DFT-PBE gives fluorite CaF2 a lattice constant a of 5.514 Å, a density ρ of 3.093 g/cm3, a nearest-neighbor distance averaged over all atoms of 2.388 Å, a distance from calcium to the closest atom in its first coordination shell of 2.388 Å and a distance from calcium to the furthest atom in its first coordination sphere of 2.388 Å. Experiment gives CaF2 (Fm-3m) a = 5.46 Å (fluorite, 298 K) and a density of 3.18 g/cm³ (cubic, 293 K).

HSEsol gives Na2Mn2AsSb (space group P4mm) a maximum site-projected spin moment of 4.128 Bohr magnetons.

DFT-PBEsol gives TaW2CN2 (space group P-6m2) a density of states within about 0.2 eV of the Fermi energy of 0.304 states/eV per atom, a G_VRH of 253.8 GPa, a Young's modulus E in the Hill approximation of 626.9 GPa, an elastic constant C11 of 719.2 GPa, an elastic constant C12 of 212.6 GPa and an elastic constant C13 of 204.2 GPa.

rigid-ion Morse (force field) gives LiNbO3-type NiTiO3 (ε_biax = -1% in the (0001) plane) a volume per atom of 10.0 Å³ per atom. In experiments on unstrained NiTiO3 (R-3), the volume is 10.08 Å³/atom (diffraction).

PBE+D3(BJ) gives SbI3Cl8 (space group P-1) (remark: doubtful) a directionally averaged hole effective mass (harmonic mean) of 3.034 mₑ.

GFN1-xTB (tight binding) gives GeSi2N4 (space group Pm) (ε_biax = +1.5% in the (100) plane) a me* of 0.80 mₑ.

DFT (LDA) predicts that Zr2SSe3 (space group P3m1) (remark: doubtful) has a density of states within about 0.2 eV of the Fermi energy of 0.241 states/eV per atom.

SCAN predicts that Mo3Fe3AlGe (space group Pm) (+1.6% biaxial strain in the (010) plane) has a density of states within about 0.2 eV of the Fermi energy of 0.521 states/eV per atom, an electron spin polarization in an energy window around EF of -7.65 % and a maximum site-projected spin moment of 2.601 Bohr magnetons.

DFT-PBE predicts that EuSnN2 (space group P3m1) (ε_biax = +1.6% in the (0001) plane) (remark: doubtful) has an electron spin polarization in an energy window around EF of 87.67 %.

DFT-PBE predicts that Mn6GaBi (space group P-6m2) (under uniaxial strain of +1.6% in the [0001] direction) has a lattice constant a of 5.395 Å, a lattice parameter c of 4.343 Å, a density ρ of 9.226 g/cm3, a nearest-neighbor distance averaged over all atoms of 2.542 Å, a distance from manganese to the closest atom in its first coordination shell of 2.379 Å and a distance from manganese to the furthest atom in its first coordination sphere of 3.016 Å.

DFT-PBEsol gives Cu2NiBi (space group Fm-3m) a lowest Γ-point phonon frequency excluding acoustic modes (imaginary reported as negative) of 84.96 cm⁻¹.

DFT-PBE predicts that a sheet of WTiSe3Te (remark: doubtful) has a vacuum work function of 5.45 eV.

DFT (LDA) predicts that MnNi2Si (space group Pm-3m) (remark: not the ground state; doubtful: it includes the strain energy of another functional's geometry) has a formation energy of -0.26 eV/atom.

SevenNet-l3i5 (machine-learned potential) predicts that Al3InGaN5 (space group R3m) has an elastic constant C44 of 92.56 GPa, a Voigt-Reuss-Hill Poisson ratio ν_VRH of 0.303, a longitudinal sound velocity vl (polycrystalline) of 8.136 km/s, a transverse acoustic velocity vT in polycrystalline form of 4.321 km/s and a θD^el of 676.5 K.

HSEsol predicts that MgSnO3 (space group R32) (on the lattice of CdSnO3) has a theoretical Eg of 2.96 eV. In the lab, MgSnO3 (phase not stated) shows an optical gap of 3.38 eV (film, direct allowed, spray-deposited from 1:1 Mg:Sn solution, annealed at 500 C, Tauc plot).

optB88-vdW predicts that NaFeAs (space group P4/nmm) (ε_biax = +1.2% in the (001) plane) has a volume per atom of 17.6 Å³ per atom.